hcp Fe (P63/mmc), (0001) surface, 5.7 Å film; LDA (remark: doubtful); WF: 5.48 eV [experiment: Fe (Im-3m): work function = 4.67 eV]
carbon, substitutional P impurity in a sheet, 3.12% P doping; PBE; ionization energy: 4.40 eV
monoclinic Ag10ClI3P2S8 (Cm, monoclinic); r2SCAN; volume per atom: 23.4 Å3/atom
orthorhombic copper silver sulfide (Pnma, orthorhombic); r2SCAN; calculated smallest valence-to-conduction band gap at the same k-point: 0.687 eV [experiment: AgCuS (room-temperature orthorhombic (beta), Cmc21): band gap = 1.25 eV (powder, 300 K, diffuse reflectance)]
trigonal bismuth tellurium iodide (P3m1, trigonal), ultrathin sheet, 2 layers thick; r2SCAN+D3(BJ) (remark: doubtful); ionization energy: 6.15 eV
ScAlN2 (R-3m), Pb substituting for Sc, under +2% of biaxial strain in the (0001) plane ({111} on the underlying cubic axes), 1 in 8; LDA; cell length a: 3.062 Å; cell parameter along the c axis: 29.44 Å; average nearest-neighbor distance at the 6-coordinate dopant site: 2.266 Å; change in average atomic volume: 1.222 %
triclinic Na8O10SeTe (P1, triclinic); PBE; ρ: 3.661 g/cm^3; nearest-neighbor distance averaged over all atoms: 2.071 Å; cell length a: 5.733 Å; lattice constant b: 5.765 Å; cell parameter along the c axis: 8.542 Å; avg. distance from Te to its 6 NNs: 1.991 Å
ScNbO4 (Pmn21), (100) surface, 8.5 Å film; PET-OMAD-S+D3(BJ) (machine-learned potential); γ_surf: 1.53 J/m²
monoclinic GeO8Sn2Zn2 (C2/m, monoclinic), (1 0 0) face, 10.4-Å-thick slab; PBEsol; γ_surf: 0.28 J/m²
MnP-type palladium monogermanide, (0 1 0) face, 7.2-Å-thick slab; r2SCAN (remark: doubtful: it includes the strain energy of another functional's geometry); γ_surf: 1.26 J/m²
orthorhombic AsGaNi2 (Pmn21, orthorhombic); MACE-MPA-0 (machine-learned potential); incompressibility: 111 GPa
C11b AlCr2, (1 1 0) face, 4.1-Å-thick slab; PBEsol (remark: doubtful); γ_surf: 2.45 J/m²
ScInSi2O7 (C2), Sb substituting for Si, 1 in 6; r2SCAN+D3(BJ)-ATM (remark: doubtful: it includes the strain energy of another functional's geometry); substitution energy: 6.82 eV
monoclinic AgAl5 (C2/m, monoclinic), (1 0 0) face, 14.0-Å-thick slab; optB86b-vdW; average DOS within approximately ±0.2 eV of the Fermi level: 0.390 states/eV per atom
orthorhombic Hf2N3Ti (Immm, orthorhombic), (0 0 1) face, 14.0-Å-thick slab; PBEsol; γ_surf: 3.12 J/m²
cubic vanadium(IV) carbide, (0 0 1) face, 18.8-Å-thick slab; LDA (remark: doubtful: it includes the strain energy of another functional's geometry); γ_surf: 1.73 J/m² [experiment: VC (Fm-3m): mean surface energy = 1.35 J/m²]
ZrTi3O8 (Cm), neutral Ti vacancy (site 2 of 3), 36-atom cell; vdW-DF-C09; M_tot per cell: 4 Bohr magnetons; largest on-site spin moment: 0.660 Bohr magnetons
MnCr2S4 (I41/amd), Al substituting for Mn, 1 in 4; PBE (remark: doubtful: the moment doesn't fit the electron count, so bands are partly filled on this k-mesh); calculated max. energy gap near EF: 0.339 eV; calculated occupied-unoccupied gap: 0.000 eV
hexagonal diamond Sn (P63/mmc), (0001) surface, 7.6 Å film, hydrogen-capped; PBE; CBM depth below vacuum: 4.39 eV
PdTe2 (Pa-3), (001) surface, 16.9 Å film; r2SCAN (remark: doubtful: it includes the strain energy of another functional's geometry); γ_surf: 0.27 J/m²
monoclinic Cd3HgSSeTe2 (Cm, monoclinic), neutral Se vacancy, 32-atom simulation cell, with respect to the elemental phases; PBEsol; formation energy: 2.01 eV
HfZrCN (R3m), neutral Hf interstitial, 28-atom cell, from the pure elements; PBEsol (remark: doubtful: it includes the strain energy of another functional's geometry); formation energy: 10.21 eV
tetragonal AlAs4Ga4P (I-4m2, tetragonal); PBEsol; volume per atom: 22.2 Å3/atom
AuPtSn8, film, in (010) orientation,, ≈12-Å-thick layer, indices in the ordered crystal's lattice basis; HSE06 (remark: doubtful: this k-mesh is coarse for a metal); WF: 4.20 eV